formula, space group, system, functional, remark, result, lab value
tetragonal Ga₃Co, P4₂/mnm, under uniaxial strain of -2% in the [100] direction, GGA-PBE, -, volume 15.8 Å³/atom, unstrained Ga3Co (P42/mnm): volume = 15.64 Å³/atom (diffraction)
wurtzite indium nitride, -, -, r²SCAN0, -, computed smallest direct gap 1.420 eV, band gap = 0.7 eV (approximate)
monoclinic VTa₃O₁₀, Pm, under 3 GPa, LDA, -, volume 12.6 Å³/atom, -
antimony selenide (Sb₂Se₃), -, 2D sheet, HSE06@PBE, -, computed smallest direct gap 1.212 eV, -
GaIn₂Al₃Se₆Te₃, -, 2D sheet, GGA-PBEsol, doubtful, ionization potential 5.45 eV, -
Pb8C7Ge, P3m1, -, rev-vdW-DF2, -, lattice constant a 3.761 Å; lattice constant c 26.49 Å; density 9.284 g/cm³; mean distance to the nearest neighbour 2.344 Å; shortest distance from Ge to its first shell of neighbours 2.899 Å; longest distance from Ge to its first shell of neighbours 2.924 Å, -
antiperovskite Ca3SnO, Pm-3m, +0.75% uniaxial strain along [001], GGA-PBE, -, volume 22.9 Å³/atom, unstrained Ca3SnO (Pm-3m): volume = 22.59 Å³/atom (diffraction)
tetragonal SnGeTe₂, P4/mmm, (001) plane strained biaxially by +1%, PET-OMat-S (machine-learned potential), -, volume 30.6 Å³/atom, -
orthorhombic SnCu₂P₂Cl₂, Fmm2, in the Cu₂GeP₂Cl₂ lattice, WC, -, density of states within about 0.2 eV of the Fermi level 0.345 states/eV per atom, -
zinc-blende boron phosphide, F-43m, -, WC, -, volume 11.6 Å³/atom, volume = 11.68 Å³/atom (diffraction)
rhombohedral CrZr₂HfF₁₂, R-3m, (0001) plane strained biaxially by +3.6%, GGA-PBEsol, doubtful, magnetic moment 0.28 μB/atom, -
cubic zinc telluride (ZnTe), F-43m, -, GGA-PBE, -, volume 29.5 Å³/atom, volume = 28.22 Å³/atom (diffraction)